DFT results

PBEsol+D3(BJ) predicts that the (100) surface of theta-Al2Cu (I4/mcm) (9.1 Å film) (remark: doubtful) has a density of electronic states g(E) within roughly 0.2 eV on either side of the Fermi level of 0.385 states/eV per atom. DFT-HSE06 predicts that a freestanding sheet of Sn2GeSe6 (R-3) (2 layers) has an ionisation energy of 6.31 eV. PET-MAD-S 1.6+D3(BJ) (machine-learned potential) predicts that Al4BSb5 (Imm2) has an elastic Debye temperature θD of 307.0 K. DFT-PBEsol gives BaGa5 (P6/mmm) an average volume per atom of 22.0 Å3/atom. SevenNet-0 (machine-learned potential) gives sodium iron cadmium arsenide (Na2FeCdAs2) (P-4m2) (remark: without LO-TO splitting) a top zone-centre optical mode of 175 1/cm. DFT-PBE gives the (001) surface of alpha-cristobalite SiO2 (P41212) (10.6 Å film) an ionisation energy of 8.11 eV. When SiO2 (amorphous) is measured, the ionisation energy is 9.4 eV. PET-OMat-S (machine-learned potential) predicts that Ti3CN2 (Immm) has an average volume per atom of 9.8 Å3/atom. PET-OMAD-S (machine-learned potential) predicts that tantalum niobium nitride (TaNbN2) (P-6m2) has an elastic tensor component C44 of 202.0 GPa. DFT-PBE predicts that the point defect Hf_Ti in ilmenite-type cobalt metatitanate (1 in 8) has a total magnetic moment per cell of 24 Bohr magnetons and a max. atomic spin moment ms of 2.458 Bohr magnetons. DFT (LDA) gives the (110) surface plane of Li-Sn compound LiSn (P2/m) (5.4 Å film) (remark: doubtful) a density of electronic states g(E) within roughly 0.2 eV on either side of the Fermi level of 0.391 states/eV per atom. DFT-PBEsol gives the point defect P_C in GeSiCSn (R3m) (1 in 7) (remark: doubtful) a density of electronic states g(E) within roughly 0.4 eV on either side of the Fermi level of 0.139 states/eV per atom. DFT-PBEsol predicts that the point defect Pd_Na[0] in sodium palladium carbide (Na2PdC2) (P-3m1) (under -2% of biaxial strain in the (0001) plane (on the ordered crystal's own axes), 30-atom cell) has a max. atomic spin moment ms of 0.289 Bohr magnetons. SevenNet-l3i5 (machine-learned potential) gives the point defect Va_V[0] in molybdenum vanadium sulfide (MoVS4) (P-6m2) (24-atom cell, from the pure elements) (remark: doubtful: it includes the strain energy of another functional's geometry) a defect formation enthalpy ΔHf of 4.62 eV. AM05 gives the point defect Sb_Sn in SnSiO4 (C2221) (1 in 4) a total magnetic moment per cell of 1 Bohr magnetons and a max. atomic spin moment ms of 0.335 Bohr magnetons. RPBE gives the (110) surface of zinc-blende GaP (F-43m) (7.7 Å film) an EA of 3.91 eV. Experimentally, it has an electron affinity of 3.74 eV ((110) face, photoemission ionisation energy less the band gap). revPBE+D3(BJ) gives the point defect Zn_Ga in CuAu-type GaInAs2 (1 in 8) a computed energy of the lowest unoccupied state relative to the highest occupied state of 0.000 eV.